Computed values

| formula | space group | system | theory | remark | calculated band gap [eV] | experimental value |
|---|---|---|---|---|---|---|
| Li8SrCaB4O12 | P2/m | +3% shear strain between [001] and [010] | HSE06@PBE | doubtful: the step to a band edge, which was taken from another method's bands, may not hold here | 6.25 | - |
| Ga2AlPAs2 | Imm2 | +1% biaxial strain in the (001) plane | GW (G₀W₀@PBEsol) | - | 1.78 | - |
| rock-salt AlN | - | - | HSE06@PBE | - | 5.97 | AlN (hexagonal, P63mc): band gap = 6.3 eV |
| ScInN2 | C2/m | - | DFT (PBEsol) | - | 1.10 | - |
| NaScO2 | R-3m | on the lattice of NaLuO2 | PBE+U | - | 3.88 | - |
| MgZn3O4 | P3m1 | -1.2% biaxial strain in the (0001) plane | DFT (PBEsol) | - | 1.05 | Mg0.25Zn0.75O (alloy, wurtzite, P63mc): band gap = 3.8 eV (film, 300 K, optical absorption) |
| TlGaP2 | R3m | - | BLYP | - | 0.00 | - |
| GaTe | - | sheet, +6% uniaxial strain in its plane, at right angles to a shortest lattice vector, other dimensions held | HSE06@PBE | - | 1.51 | - |
| PbSi3Ge4 | Cm | - | rSCAN | - | 0.00 | - |
| InGaAlP3 | P3m1 | +2% biaxial strain in the (10-10) plane, other dimensions held | LAK | - | 1.86 | - |
| PdMn | Pm-3m | at 10 GPa | DFT (PBEsol) | - | 0.00 | PdMn (P4/mmm) at ambient pressure: band gap = 0 eV (metallic, no gap) |
| RuBr3 | P63/mcm | -1.2% biaxial strain in the (0001) plane | DFT-LDA | - | 0.00 | - |
| Sn2HfSiO8 | C2 | - | HSE06@PBE | - | 4.89 | - |
| BaWSb2 | I4/mmm | on the lattice of BaCrSb2 | DFT (r2SCAN) | - | 0.00 | - |
| 4H-SiC | - | at 10 GPa | GW (G₀W₀@PBE) | - | 3.09 | SiC (4H, P63mc) at ambient pressure: band gap = 3.23 eV (300 K) |
| tetragonal perovskite BaTiO3 | - | -0.8% uniaxial strain along [001] | GW (G₀W₀@PBE) | - | 3.31 | unstrained BaTiO3 (tetragonal, P4mm): band gap = 3.3 eV |
| Hf2N2O | P-1 | - | DFT (r2SCAN) | - | 2.36 | - |
| TiSTe | - | sheet, on the lattice of HfSTe | DFT (PBE) | - | 0.00 | - |
| Li2F | P-3m1 | on the lattice of Ag2F | DFT (r2SCAN) | - | 0.00 | - |
| SnSiGe2 | Cm | - | HSEsol | - | 0.69 | - |
| TiPdZn2 | Fm-3m | +2.4% uniaxial strain along [110] | DFT (PBEsol) | - | 0.00 | - |
| AgTiS2 | R3m | - | DFT (r2SCAN) | - | 0.00 | - |
| Mo2HfCN2 | P3m1 | - | DFT (PBE) | - | 0.00 | - |
| CaLaAg4Ge4 | C2/m | - | DFT (PBE) | - | 0.00 | - |